NaTaS2 (P63/mmc) by r2SCAN => volume per atom 17.7 Å³/atom
Mg4InSbTe4 (C2221) by HSE06 => volume per atom 34.2 Å³/atom
Sn₃GeSe₄ (Pm, #6) by r2SCAN+rVV10 => volume per atom 26.4 Å³/atom
Ru₅Si₃ (Pbam, #55) by r2SCAN => volume per atom 12.9 Å³/atom
WLu₂O₆ (P2/c, #13) by r2SCANh => volume per atom 11.9 Å³/atom; vs experimental value: volume 11.96 Å³/atom (300 K, diffraction)
CuSc₂As (Pmmn, #59) by r2SCAN => volume per atom 19.4 Å³/atom
N₈H₃₂IrO₃₂I₇ (P4̄, #81) by HSE06+D3 => volume per atom 11.1 Å³/atom
ZnTa2O6 (P-31m) by r2SCAN => volume per atom 11.5 Å³/atom; vs experimental value: ZnTa2O6 (Pbcn): volume 11.32 Å³/atom (diffraction)
VMn₄N₅ (P4/nmm, #129) by r2SCAN => volume per atom 9.1 Å³/atom
InZn₄AsSe₄ (R3m, #160) by r2SCAN+rVV10 => volume per atom 23.7 Å³/atom
AlLi₄CsAs₂S (Cmce, #64) by r2SCAN+rVV10 => volume per atom 20.4 Å³/atom
FeGe₁₆Si₆O₄₈P (P1, #1) by r2SCAN => volume per atom 13.3 Å³/atom